Computed values

Formula, Symmetry, Functional, net spin moment [Bohr magnetons per atom], observed
Co3GaSnS2, R3m, DFT-PBE, 0.00, -
Fe1 O6 Sb2, P-31m, r²SCAN+U, 0.00, -
As3 Ba3 Cu2 Zn1, P-62m, DFT-PBE, 0.11, -
Ba1 Se3 Zr1, Cmcm, r²SCAN+rVV10, 0.00, -
Rh3Tl2Pb, P-6m2, DFT-r2SCAN, 0.00, -
calcite-type VBO3, -, DFT-r2SCAN, 0.40, net moment 0.362 μB/atom (from static magnetisation)
Ge1 Mn1 Pd1, Ima2, DFT-r2SCAN, 1.25, Ge1 Mn1 Pd1 (P-62m): net moment 1.17 μB/atom (at 6 K)
B1 Mo4 P3, Cmcm, DFT-r2SCAN, 0.00, -